Calculated properties

Q: What does HSEsol give for a neutral Te vacancy (next to 3 Al) in a sheet of InGa2Al3Te6 (36-atom cell) (remark: doubtful)?
A: The electron affinity χ is 4.39 eV.

Q: What does PBE0 give for Cd substituting for Ga (site 3 of 3) in InGaN2 in P3m1 (1 in 9)?
A: The theoretical maximum gap around the Fermi energy is 1.158 eV and the theoretical ε(lowest unoccupied) − ε(highest occupied) is 0.000 eV.
When In0.5Ga0.5N (alloy, wurtzite, P63mc) is measured, the band gap is 1.75 eV (film, 295 K, optical absorption).